Calculated properties

| compound | space group | case | method | remark | result | experimental value |
|---|---|---|---|---|---|---|
| AlZn4Ca2Si3 | C222 | - | SG4 | - | formation energy -0.26 eV/atom | - |
| Ni3Rh4 | Cm | external pressure of 7.5 GPa | SevenNet-0 (machine-learned potential) | - | volume 12.7 Å³/atom | - |
| Au2U | Cmmm | (001) plane strained biaxially by +3% | r²SCAN | - | density of states within about 0.4 eV of the Fermi level 0.880 states/eV per atom; largest spin moment on one atom 2.758 μB; energy relative to the unstrained cell 27.87 meV/atom; mean in-plane stress, positive in tension 6.932 GPa | unstrained Au2U (P6/mmm): ordered moment = 1 μB (for U, 2 K, magnetometry and neutron diffraction) |
| Zr2SnBaO6 | Amm2 | - | MACE-MPA-0 (machine-learned potential) | without LO-TO splitting | highest zone-center phonon frequency 693 cm-1 | - |
| chromium nitride | I4/mmm | (110) plane strained biaxially by +2% | LDA | - | density of states within about 0.4 eV of the Fermi level 0.913 states/eV per atom; largest spin moment on one atom 2.068 μB | unstrained CrN (orthorhombic antiferromagnetic, Pnma): ordered moment = 2.36 μB (for Cr, neutron diffraction) |
| Ag3NiCo4 | R-3m | - | GGA-PBEsol | - | density of states within about 0.2 eV of the Fermi level 1.154 states/eV per atom; spin polarisation near the Fermi level -74.32 %; largest spin moment on one atom 1.834 μB | - |
| Zn8Pt | I4/mmm | - | r²SCAN | - | density 9.475 g/cm³; mean distance to the nearest neighbour 2.692 Å; lattice constant a 8.161 Å; lattice constant c 3.779 Å; mean distance from the Zn site to its 12 nearest neighbours 2.704 Å | - |
| Mn2Zr2CSi2 | I4/mmm | - | HSE06 | doubtful: the run may have ended in a false, metastable or unconverged electronic or spin state | density of states within about 0.2 eV of the Fermi level 0.372 states/eV per atom; spin polarisation near the Fermi level 8.25 %; largest spin moment on one atom 1.594 μB | - |
| Co9FeTi2 | P4/mmm | - | PET-OMat-S (machine-learned potential) | - | lowest optical phonon at the zone centre (negative if imaginary) 103.4 cm⁻¹ | - |
| MoHgBa2O6 | Fm-3m | - | vdW-DF3-opt1 | doubtful | hole mass (harmonic mean over directions) 0.560 m_e | - |
| Ge2H6O2S | Cmcm | - | evGW0@r2SCAN | - | theoretical smallest direct gap 5.745 eV | - |
| Rb2CuTlF6 | Fm-3m | - | AM05 | - | net magnetic moment 0.03 μB/atom | - |
| BaSr3Pt4Te4 | C2/m | - | r²SCAN | - | lattice constant a 19.41 Å; lattice constant b 4.621 Å; lattice constant c 7.999 Å; density 8.589 g/cm³; mean distance to the nearest neighbour 2.917 Å; β of the conventional cell 114.3 ° | - |
| MoP2 | Cmc21 | at 3 GPa | PET-OMat-S (machine-learned potential) | - | volume 14.5 Å³/atom | - |
| Cu3Au-type Pt3Ti | - | - | GGA-PBEsol | doubtful | density of states within about 0.2 eV of the Fermi level 0.450 states/eV per atom; mean Fermi velocity 2.456 10⁵ m/s | - |
| AlGa4As3Sb2 | Imm2 | - | rSCAN | - | theoretical smallest direct gap 0.565 eV | - |
| Al10GaInN10As2 | P1 | +3% strain applied along the [100] axis | MACE-MPA-0 (machine-learned potential) | - | energy relative to the unstrained cell 5.860 meV/atom; uniaxial stress, positive in tension 4.966 GPa | - |
| Ti2Ta5 | I4/mmm | -1.2% biaxial strain in the (100) plane | GGA-PBEsol | - | volume 17.2 Å³/atom | - |
| yttrium tantalate | Cmc2_1 | - | GGA-PBEsol | - | static dielectric constant 28.7 | - |
| silicon carbide | P3m1 | - | GGA-PBEsol | - | theoretical smallest direct gap 2.743 eV | SiC (cubic, F-43m): smallest direct gap = 6.0 eV (300 K) |
| Zn2GePbAs4 | I-42m | - | r²SCAN | - | density of states within about 0.2 eV of the Fermi level 0.059 states/eV per atom | - |
| MoV2Si | Ama2 | - | r²SCAN | doubtful: two programs disagree under PBEsol | refractive index at 589 nm 4.377; extinction coefficient at 589 nm 3.824 | - |
| Sn8SiC7 | P3m1 | external pressure of 2 GPa | LDA | - | density of states within about 0.4 eV of the Fermi level 0.268 states/eV per atom | - |
| Zn3BeMgSe5 | Imm2 | - | HSE06 | - | theoretical smallest direct gap 2.898 eV | - |
| CdZnSSe | R3m | - | GGA-PBEsol | - | mean electron effective mass 0.10 m_e | - |
| PtPdGeSi | Pm | +2% uniaxial strain along [001] | LDA | - | density of states within about 0.2 eV of the Fermi level 0.281 states/eV per atom | - |
| ZrHfSe2Te2 | Cm | - | r2SCAN+D3(BJ) | - | theoretical band gap 0.00 eV | - |
| SnSb4Se7 | P-3m1 | - | rev-vdW-DF2 | - | shear modulus (Hill average) 25.13 GPa; Young's modulus (Hill average) 62.38 GPa; elastic constant C11 88.43 GPa; elastic constant C12 24.24 GPa; elastic constant C13 25.80 GPa; elastic constant C33 47.49 GPa | - |
| CuCdGaS3 | Cm | P1 order with 57% unlike pairs | HSE06 | - | volume 21.0 Å³/atom | - |
| NiPt4RuSi4 | Amm2 | under uniaxial strain of +1% in the [100] direction, other dimensions fixed | N12 | - | density of states within about 0.2 eV of the Fermi level 0.487 states/eV per atom | - |
| Pb2NiPtO6 | R3 | - | GGA-PBEsol | - | theoretical band gap 0.00 eV | - |
| Mn3FeNi12 | Im-3m | - | GGA-PBEsol | - | density 8.928 g/cm³; mean distance to the nearest neighbour 2.469 Å; lattice constant a 7.007 Å; mean distance from the Ni site to its 12 nearest neighbours 2.477 Å | - |